rock-salt LaN (Fm-3m): theory against experiment

Formation energy. Experiment gives -71 kcal/mol, or -1.54 eV/atom (formation enthalpy, 298 K) and -72 kcal/mol, or -1.56 eV/atom (formation enthalpy, 298 K). Calculations give -1.459 eV/atom with vdW-DF-cx, -1.374 eV/atom with PET-OMat-S (machine-learned potential), -1.293 eV/atom with BEEF-vdW, -1.373 eV/atom with revPBE+D3, -1.519 eV/atom with r2SCAN, -1.54 eV/atom with LAK, -1.543 eV/atom with PET-OMATPES (a learned potential that was trained on r²SCAN), at its own relaxed structure and not DFT's, -1.347 eV/atom with revTPSS, -1.281 eV/atom with PBE, -1.401 eV/atom with PBEsol, -1.398 eV/atom with PBE0, -1.617 eV/atom with PET-MAD (a learned potential that was trained on r²SCAN), at its own relaxed structure and not DFT's, -1.367 eV/atom with the RPA on formation and cohesion (on r²SCAN's orbitals) and -1.569 eV/atom with LDA.

Cohesive energy. Measurements give 6.26 eV per atom, 1205 kJ/mol, or 6.244 eV per atom (heats of formation) and 289 kcal/mol, or 6.27 eV per atom (six-coordinate structure). Calculations give 6.1 eV/atom with r²SCAN+rVV10, 5.88 eV/atom with r2SCAN and 6.03 eV/atom with PBE.

Volume. Measurements give 18.50 Å³/atom (diffraction), 18.30 Å³/atom (diffraction) and 18.62 Å³/atom (diffraction). Calculations give 18.64 Å³/atom with revPBE0, 18.51 Å³/atom with PBE0, 18.13 Å³/atom with HSEsol, 18.47 Å³/atom with HSE06, 19.44 Å³/atom with BLYP, 18.1 Å³/atom with PBEsol, 18.29 Å³/atom with PBE+D3, 18.68 Å³/atom with PBE, 18.49 Å³/atom with revTPSS, 18.62 Å³/atom with MS-B86bl, 18.66 Å³/atom with r2SCAN, 17.77 Å³/atom with LDA, 18.51 Å³/atom with r²SCAN+D4 and 18.53 Å³/atom with r²SCAN0.

Density. Measurements give 6.73 g/cm³, 6.85 g/cm³ (cubic, theoretical (fully dense) density), 6.813 g/cm³ (X-ray) and 6.9 g/cm³ (X-ray density). Calculations give 6.795 g/cm³ with PBE, 6.8 g/cm³ with r2SCAN, 7.018 g/cm³ with PBEsol, 6.72 g/cm³ with BEEF-vdW, 6.86 g/cm³ with r²SCAN+rVV10 and 6.82 g/cm³ with r²SCANh.